Simulation summary

Calculations on CsCu3O2 [P-3m1] with DFT-HSE06 yield a computed E_g^dir of 2.911 eV.
With DFT-r2SCAN, we obtain for tetragonal Sr2FeSb2O6 [I4/mmm] a maximum site-projected spin moment of 3.910 μB.
With BLYP, we obtain for trigonal ordered Sc0.5Ga0.5N [P3m1] ((11-20) in-plane biaxial strain of -2%) a strain-induced change in total energy of 7.883 meV per atom and a mean in-plane stress σ_∥ (positive = tensile) of -4.545 GPa.
With revPBE+D3(BJ), we obtain for trigonal Al3B5Sb8 [P3m1] a computed E_gap of 0.00 eV.
Calculations on orthorhombic Re2CuAl [Pmmm] with DFT-PBEsol yield a volume of 13.8 Å³ per atom.
With DFT-r2SCAN, we obtain for cubic Y3ScP4 [Pm-3m] a VRH shear modulus G of 64.70 GPa, a VRH Young's modulus of 157.1 GPa, a c11 of 210.1 GPa, a c12 of 32.48 GPa, a c44 of 52.24 GPa and a ν_VRH of 0.214.
Calculations on In3GaN4 [P3m1] (+1% biaxial strain in the (0001) plane) with DFT-PBEsol yield a strain-induced change in total energy of 2.198 meV per atom and a mean in-plane stress σ_∥ (positive = tensile) of 2.561 GPa.
Calculations on monoclinic BaMgTe4 [P21/c] (using the CaMgTe4 cell parameters) with PBE0@PBE yield a computed E_g^dir of 2.494 eV.
Experiment gives unstrained Ni0.5Pt0.5 (alloy, Fm-3m) an ordered moment of 0.28 μB (for Ni, magnetic diffuse neutron scattering). Calculations on NiPt [Pm-3m] (on the lattice of NiAl) with DFT-PBE yield a density of states within about 0.2 eV of the Fermi energy of 1.472 states/eV per atom, an average electron speed at the Fermi level of 3.464 10⁵ m/s and a maximum site-projected spin moment of 0.000 μB.
As measured, HfPtSi (Pnma) has a volume of 15.91 Å³/atom (diffraction). With DFT-PBE, we obtain for HfPtSi [F-43m] a volume of 19.0 Å³ per atom.
With vdW-DF-cx, we obtain for orthorhombic AlB7N8 [Imm2] (under 1.5 GPa pressure) a computed E_g^dir of 2.556 eV.
Calculations on trigonal ordered Mg0.5Zn0.5O [P3m1] ((0001) in-plane biaxial strain of +1%) with PW91 yield an effective mass of electrons of 0.25 m0.